Computed values

Task: estimate the revPBE result for FeSi [Fm-3m, No. 225] (remark: not the ground state).
Answer: magnetic moment per atom 0.7 μ_B/atom
Experimentally, FeSi (phase not stated) has a saturation moment per atom of 0.1 μB (5 K, disordered alloy, per Fe atom, magnetisation measurements).

Q: What does PBE+D3(BJ) give for ordered Hf$_{0.75}$Zr$_{0.25}$Se$_{1.5}$Te$_{0.5}$ [Pm, No. 6]?
A: The formation energy per atom is -1.2 eV/atom.

Q: What does r²SCAN give for V$_3$MoO$_8$ [C2/m, No. 12]?
A: The a-axis length is 9.227 Å, the lattice constant b is 5.780 Å, the c lattice constant is 4.610 Å, the density is 5.090 g/cm³, the mean nearest-neighbor separation is 1.936 Å and the lattice angle β of the conventional cell is 90.71 degrees.

Q: What does r2SCAN+rVV10 give for B2 ScPt [Pm-3m]?
A: The average volume per atom is 18 Å3/atom.
In experiments on ScPt (Pm-3m), the volume is 17.45 Å³/atom (diffraction).

Task: estimate the GGA-PBEsol result for Al$_2$NiCo [Cmmm, No. 65].
Answer: lowest q = 0 optical phonon frequency ν$_{opt}$ (minus sign if imaginary) 148.6 cm-1

Task: estimate the GGA-PBE result for ordered Ta$_{0.5}$Nb$_{0.5}$Mo [Pmmm, No. 47] (applied [010]–[001] shear of +4.5%).
Answer: density of states within about 0.2 eV of the Fermi energy 0.642 states/eV per atom, Fermi-surface average of v$_F$ 6.857 10⁵ m/s, strain energy 11.07 meV per atom and shear stress 4.798 GPa

Q: What does CHGNet 0.3.0 (machine-learned potential) give for CuAu-ordered InGaSb2 [P-4m2] (+1% biaxial strain in the (001) plane, other dimensions held) (remark: without LO-TO splitting)?
A: The highest phonon wavenumber at q = 0 (without LO–TO splitting) is 128 cm-1.

Q: What does GGA-PBEsol give for ordered In$_{0.25}$Al$_{0.75}$N [P3m1, No. 156]?
A: The average volume per atom is 12 Å3/atom.

Task: estimate the GGA-PBE result for Co2CuAl2 [R-3m] (-3.6% biaxial strain in the (0001) plane, other dimensions held).
Answer: mean nearest-neighbor separation 2.443 Å and distance from cobalt to the furthest atom in its first coordination sphere 2.588 Å

Q: What does SCAN give for ordered MgS$_{0.5}$Te$_{0.5}$ [P3m1, No. 156] (+1.2% equibiaxial strain in (11-20))?
A: The computed energy gap is 1.9 eV.

Task: estimate the GGA-PBE result for MgCoGa4 [I4/mcm].
Answer: magnetic moment per atom 0.0 μ_B/atom

Q: What does GGA-PBEsol give for CdF$_2$ [P4$_2$/mnm, No. 136] (+2.4% equibiaxial strain in (001))?
A: The strain energy is 4.149 meV per atom and the average in-plane normal stress (+ tensile, − compressive) is 2.097 GPa.